HSE06 hybrid DFT gives orthorhombic AgKNa₂O₂ (Pnnm, no. 58) a computed electronic band gap of 3.16 eV.
r2SCAN meta-GGA gives V4BeC2 (Cmcm) a hyperbolic bandwidth of 0.00 eV, a chroma C* of 1, a lightness L* of 78, a CIELAB red–green component of 1, a b* component in CIE L*a*b* color space of 1 and a plasma energy (minimum over polarisation directions) of 1.82 eV.
r2SCAN meta-GGA predicts that orthorhombic O₁₆Sn₇Ti (Immm, no. 71) has a maximum directional lattice thermal conductivity at room temperature from the Boltzmann transport equation with r2SCAN of 24.69 W/m-K and a lattice thermal conductivity enhancement on isotopic purification at room temperature (r2SCAN) of 3.02 %.
HSE06 hybrid DFT gives beta-NaFeO2-type MgN₂Si a computed electronic band gap of 5.57 eV. Measurements on it find a band gap of 5.6 eV (wurtzite-type superstructure, orthorhombic, powder, X-ray absorption and emission spectroscopy).
r2SCAN meta-GGA predicts that monoclinic O₃SiV (C2/c, no. 15) has a shear modulus μ of 78 GPa and a tensile modulus of 199 GPa.
r2SCAN+rVV10 gives monoclinic Cs₃I₆Lu (C2, no. 5) a density of 3.90 g cm⁻³, a signed distance to the hull of all other phases (positive above) of 99 meV/atom and an E_coh per atom of 3.18 eV atom⁻¹. Experimentally, Cs3I6Lu (phase not stated) has a density of 4.8 g/cm³ (Ce-doped).
derived from AMSET without the carriers' screening of phonons (r2SCAN's bands fitted to HSE06's, with spin-orbit coupling), and from the phonons' Boltzmann equation (r2SCAN+rVV10) predicts that monoclinic AgCd₂GaS₂Se₂ (Cm, no. 8) has a ZT_max (p-type, T = 600 K, κph scaled from 300 K) of 0.443.
Eliashberg theory (on r2SCAN's linear response, with PBEsol's spin-orbit correction) predicts that Sr3Hg2In9 (Immm) has an electron–phonon coupling constant times mean square phonon energy (r2SCAN, including any spin–orbit correction) of 39 meV² and an ω_log (r2SCAN, with any SOC correction) of 5.9 meV.
r2SCAN meta-GGA predicts that orthorhombic Cd₅Pr₂ (Ibam, no. 72) has a mean atomic volume of 25.8 Å^3/atom.
r2SCAN meta-GGA predicts that tetragonal Ge₃PrRh (I4mm, no. 107) (remark: 4f moments left out) has a magnetization M of 0.00 μ_B/atom.
Boltzmann equation in r2SCAN+U+rVV10 gives orthorhombic CuGeO₃ (Pmma, no. 51) (remark: without scattering by spins) a smallest principal value of the r2SCAN+U+vdW lattice thermal conductivity tensor at room temperature of 3.66 W/m-K, a lattice thermal conductivity anisotropy κ_max/κ_min at room temperature (r2SCAN+U, BTE) of 5.73 and a r2SCAN+U BTE lattice thermal conductivity κ_lat at room temperature, averaged over x, y and z of 9.89 W/m-K.
r2SCAN+U gives monoclinic Mo₂O₁₁TeZn₃ (C2/m, no. 12) a ΔHf of -1.75 eV atom⁻¹.
r2SCAN+DMFT at 600 K with no U on the anions and a fixed double counting gives tetragonal GaMn₇N₂ (P4/mmm, no. 123) a DMFT luminous transmittance of a 10 nm thick metallic film of 26 %, a band gap in the paramagnetic state (DMFT optics) of 0.0 eV, a conductivity spectral weight from 0 to 0.5 eV in DMFT, normalised to its band-theory value of 56 %, an optical absorption coefficient α at λ = 5000 nm (DMFT) of 21.2 per μm, a reflectance at a wavelength of 5000 nm from dynamical mean-field theory of 79 % and a solar absorptance αs of a planar surface (DMFT) of 43.9 %.
HSE06 hybrid DFT predicts that theta-Al₂O₃ (C2/m, no. 12) has a computed smallest valence-to-conduction band separation at the same k-point of 6.92 eV. Measurements on Al2O3 (α, R-3c) find a band gap of 8.7 eV (single crystal).
G₀W₀@r2SCAN predicts that W3Al2Si4 (C2) has a G0W0 electron lifetime at 2 eV of 12.2 fs, an electron inelastic mean free path λ at 2 eV in the G0W0 approximation of 3.0 nm, an electron inelastic mean free path λ at 5 eV in the G0W0 approximation of 1.28 nm, a G0W0 hole lifetime at 2 eV of 7.9 fs and an inelastic scattering length of holes at 2 eV in the G0W0 approximation of 1.7 nm.
r2SCAN+rVV10 predicts that monoclinic LuO₉P₃ (Cc, no. 9) has a density of 3.78 g cm⁻³, a signed distance to the hull of all other phases (positive above) of 13 meV/atom and an E_coh per atom of 5.85 eV atom⁻¹.